Calculated properties

Calculations on a (110)-oriented surface of Ni₄IrPd₃ (P4/mmm) with r2SCAN meta-GGA yield a γ_surf of 2.09 J/m^2.
Calculations on La₂Ru₂Ga₃ (P-1) with r2SCAN meta-GGA yield a formation enthalpy of -0.57 eV atom⁻¹.
With r2SCAN meta-GGA, we obtain for interstitial H in YMg2 (Fd-3m) a change in total magnetic moment of the cell on adding one H atom of 0.00 μ_B.
With HSE06 hybrid DFT, we obtain for AgCuZnSnSe₄ (I-4) a calculated direct band gap of 0.79 eV and a calculated fundamental gap including spin–orbit effects of 0.71 eV. In experiments on AgCuZnSnSe4 (alloy, I-4), the band gap is 1.12 eV (film).
Calculations on Hf2Zr2TiC3N2 (C2/m) with r2SCAN meta-GGA yield a modulus of rigidity of 193 GPa and a Young modulus of 460 GPa.
Calculations on a (113)-oriented surface of Er₂NiRhSb₂ (P-4m2) (spin-paired calculation) with r2SCAN+rVV10 yield a γ_surf of 1.53 J/m^2.
With r2SCAN meta-GGA, we obtain for Ta₃Hg₂C₂ (R-3m) a density ρ of 15.21 g/cm^3, an energy above the convex hull of competing phases of 153 meV/atom, a cohesive energy of 6.07 eV atom⁻¹ and an electronic density of states at the Fermi level N(EF) of 0.49 per eV per atom.
With r2SCAN meta-GGA, we obtain for Pb₄Zr₉N₆ (P-3m1) a density ρ of 8.96 g/cm^3, a cohesive energy of 6.08 eV atom⁻¹ and an electronic density of states at the Fermi level N(EF) of 0.474 per eV per atom.
With r2SCAN meta-GGA, we obtain for the (01-12) surface of corundum-type Ti2O3 (R-3c) a WF of 2.92 eV. When Ti2O3 (R-3c) is measured, the work function is 3.9 eV (single crystal, (10-12) face, UHV cleaved).
With DFT (PBEsol), we obtain for CsSc₁₃Ti₆Se₁₀S₂₂ (P2/m) a formation enthalpy of -1.65 eV atom⁻¹.
Calculations on TlGdSe₂ (P6₃/mmc) with HSE06 hybrid DFT yield a calculated Eg of 1.89 eV.
Calculations on Mg₂₇PtSe₂₆ (F-43m) with HSEsol yield a formation enthalpy of -1.34 eV atom⁻¹.
Calculations on BeThN₂ (Pnma) with r2SCAN meta-GGA yield a density ρ of 9.26 g/cm^3 and a cohesive energy of 6.19 eV atom⁻¹. Experiment gives BeThN2 (hexagonal) a density of 9.464 g/cm³ (X-ray density).
Calculations on CaZrBi₂ (P-3m1) with r2SCAN+rVV10 yield a magnetization M of 0.00 μB/atom.
With r2SCAN meta-GGA, we obtain for GdY₂Sc₂ZrO₁₂ (Cm) a volume per atom of 12.2 Å³/atom.
With r2SCAN meta-GGA, we obtain for Ti4Au2SiN2 (P63/mmc) a modulus of rigidity of 65 GPa and a Young modulus of 174 GPa.
With r2SCAN meta-GGA, we obtain for a (110)-oriented surface of Fe₂CoSn (Cmcm) a WF of 4.57 eV.
Calculations on TiNi₆Pt₄ZnAl₈ (P4/mmm) with r2SCAN meta-GGA yield a magnetization M of 0.00 μB/atom.
Calculations on Mg₅Cr₇O₁₆ (C222₁) with r2SCAN+U yield a formation enthalpy of -2.62 eV atom⁻¹.
With r2SCAN meta-GGA, we obtain for a (001)-oriented surface of BaYPd₄Ge₂Si₂ (P4/mmm) (differently terminated) a γ_surf of 0.83 J/m^2.
With HSEsol, we obtain for HgSc2HfS6 (C2/m) a calculated direct band gap of 2.18 eV, a calculated fundamental gap including spin–orbit effects of 2.16 eV, a density ρ of 4.48 g/cm^3 and an energy above the convex hull of competing phases of 36 meV/atom.
Calculations on Ca₂TiVO₆ (P2₁/c) with HSE06 hybrid DFT yield a volume per atom of 10.9 Å³/atom.
Calculations on a (0001)-oriented surface of RhTi₃V₄S₁₄ (P3) with RPBE yield a DFT-RPBE adsorption energy E_ads of H of 0.02 eV.
Calculations on RbHf2TiN4 (R3m) with r2SCAN meta-GGA yield a volume per atom of 13.0 Å³/atom.
With r2SCAN meta-GGA, we obtain for a (111)-oriented surface of orthorhombic dimolybdenum carbide a WF of 3.90 eV. Experimentally, Mo2C (phase not stated) has a work function of 4.74 eV.
With r2SCAN meta-GGA, we obtain for Al₁₂O₁₇ (Cm) an energy above the convex hull of competing phases of 115 meV/atom.
Calculations on a (100)-oriented surface of GeSeS (Pc) with r2SCAN+D4 yield a γ_surf of 0.11 J/m^2.
Calculations on CrTi₂O₅ (Cmcm) with r2SCAN meta-GGA yield a density ρ of 4.17 g/cm^3, an energy above the convex hull of competing phases of 37 meV/atom and a cohesive energy of 6.35 eV atom⁻¹.
With r2SCAN meta-GGA, we obtain for Y₃Pa₃Ge₂Si₉ (Imm2) a formation enthalpy of -0.59 eV atom⁻¹.
With r2SCAN meta-GGA, we obtain for Rb₂CaInOF₅ (I4mm) a bulk elastic modulus of 63 GPa.
Calculations on Ti₁₂Co₁₄Al₃₃ (R3m) with r2SCAN meta-GGA yield a volume per atom of 13.8 Å³/atom.
With r2SCAN+rVV10, we obtain for Cs₂Cd₃Te₄ (Ibam) a density ρ of 5.42 g/cm^3, an energy above the convex hull of competing phases of -35 meV/atom and a cohesive energy of 2.60 eV atom⁻¹. In experiments on Cs2Cd3Te4 (phase not stated), the density is 5.54 g/cm³.